DFT results

Q: What does DFT (LDA) give for sulvanite Cu3NbS4 (P-43m, #215)?
A: The V/N is 19.4 Å^3/atom.
As measured, it has a volume of 20.80 Å³/atom (294 K, diffraction).

Q: What does PBE+D3(BJ) give for wurtzite GaN (P63mc, #186) (started as wurtzite)?
A: The V/N is 11.5 Å^3/atom.
As measured, GaN (P63mc) has a volume of 11.52 Å³/atom (diffraction).